Simulation summary

crystal  space group  system  theory  remark  volume per atom [Å³ per atom]  measured
BaTiP2S8  P-3  -  PET-OMat-S+D3(BJ) (machine-learned potential)  -  21  -
Y2Ag  I4/mcm  -  PET-OMat-S (machine-learned potential)  -  28  -
SiGe  Pnnm  -  GFN1-xTB (tight binding)  -  23  -
CuAlTe2  I-42d  at 1 GPa  PBEsol  -  26  -
Ti3Sn  Pm-3n  -  r2SCAN  -  18  -
Hf2PdGa  Fm-3m  -  r2SCAN  -  18  -
cubic CeO2  -  (110) biaxial strain, ε = -4.5%  PBEsol  -  13  unstrained CeO2 (Fm-3m): volume = 13.18 Å³/atom (298 K, diffraction)
Ta5V  Cmmm  +0.75% biaxial strain in the (010) plane  r2SCAN  -  17  -
rutile GeO2  P42/mnm  -  PET-OMAD-S+D3(BJ) (machine-learned potential)  -  9  volume = 9.20 Å³/atom (diffraction)
NaCaMgInBr6  R3  -  r2SCAN  -  31  -
Ba4FeCoO6  C2/m  -  CHGNet 0.3.0 (machine-learned potential)  -  18  -
KCd2InSe4  I-42m  (001) biaxial strain, ε = +3%  HSE06  doubtful: it relaxed to a cell whose proportions differ from the given one's by over 8%  31  -
Ga3AlAsSb3  P3m1  -1% axial strain in the [11-20] direction  PET-OMAD-S (machine-learned potential)  -  27  -
InGaAl3P5  Imm2  (001) biaxial strain, ε = +0.5%  r2SCAN  -  22  -
Ni3In2Sn  P6/mmm  -  AM05  -  17  -
In4GaAsP4  Imm2  -  PBEsol  -  25  -